LaCuOSe (space group P4/nmm) by SevenNet-0 (machine-learned potential) => mean atomic volume 18.4 Å3/atom; vs experiment: volume 18.19 Å³/atom (diffraction)
4H-SiC, neutral V(C) center (site 1 of 2), 72 atoms per supercell by r2SCAN (remark: doubtful) => net spin magnetization integrated over the cell 2 μB
ThP2 (space group Pnma) by r2SCAN => mean density of states in a window of roughly ±0.4 eV centred on E_F 0.164 states/eV per atom
α-SnO, isolated sheet, 3-layer by r2SCAN+D3(BJ) => cleavage energy E_cl 0.50 J/m²
wurtzite CdS (10-10), film thickness 14.3 Å by SevenNet-l3i5+D3(BJ) (machine-learned potential) => surface energy per unit area 0.49 J/m²
BiTaS2Se2 (space group Cm), sheet, 1 layer by PBE+D3(BJ) => cleavage energy E_cl 0.42 J/m²
ringwoodite (Mg2SiO4), neutral V(Mg) center, 28 atoms per supercell by mBJ => net spin magnetization integrated over the cell 2 μB, largest single-site spin moment (m_max) 0.375 μB
Ge2Sb2Se2TeS2 (space group Cm) by LDA => formation energy from the elements -0.25 eV per atom
rammelsbergite (NiAs2) by LDA (remark: doubtful: it includes the strain energy of another functional's geometry) => formation energy from the elements -0.26 eV per atom
Hf4ZrSe10 (space group C2/m), isolated sheet, 1-layer by MACE-MPA-0+D3(BJ) (machine-learned potential) => formation energy from the elements -1.26 eV per atom
L12 NaPb3 (1 1 1), film thickness 16.8 Å by r2SCAN (remark: doubtful) => mean density of states in a window of roughly ±0.2 eV centred on E_F 0.407 states/eV per atom
hexagonal WSi2 (0001) (space group P6422), film thickness 11.1 Å by HSE06 => calculated band gap 0.00 eV; vs experiment: WSi2 (hexagonal, P6222): band gap 0.4 eV (film, thermal gap from intrinsic region above 800 K, metastable phase, sheet resistivity vs temperature)
rock-salt PbSe (space group Fm-3m) by r2SCAN (remark: doubtful: it includes the strain energy of another functional's geometry) => formation energy from the elements -0.67 eV per atom; vs experiment: formation enthalpy -25.1 kcal/mol (298 K, hot-zone calorimetry)
Co8GeSi7 (space group R3), Ni(Co) center (site 4 of 4), 1 of 16 replaced by PBE (remark: doubtful: it includes the strain energy of another functional's geometry) => substitution energy 0.10 eV
HfVSe4 (space group P2/m) by PBE+D3(BJ) => mean atomic volume 21.4 Å3/atom
Zr2GeSiO8 (space group P-4m2), neutral V(O) center (next to 1 Ge and 1 Zr), 24 atoms per supercell, pure elements as reference by PBEsol => E_f 4.11 eV